DFT results

With PBE0, we obtain for ordered Ba0.5Sr0.5HfO3 in P4/mmm a computed lowest direct bandgap of 6.262 eV.
Calculations on cubic ZnSe with PBEsol+U yield a computed E$_{gap}$ of 1.8 eV. Experimentally, it has a band gap of 2.82 eV.
With PBEsol, we obtain for GeSi$_{3}$O$_{8}$ in C2 (external pressure of 8 GPa) a minimum optical phonon frequency ω$_{min}$ at the Γ point (imaginary modes negative) of 86.91 cm⁻¹.
With PW91, we obtain for SmO in F-43m (at 12 GPa) (remark: doubtful: it includes the strain energy of another functional's geometry) a H − H$_{B1}$ of 365.9 meV per atom.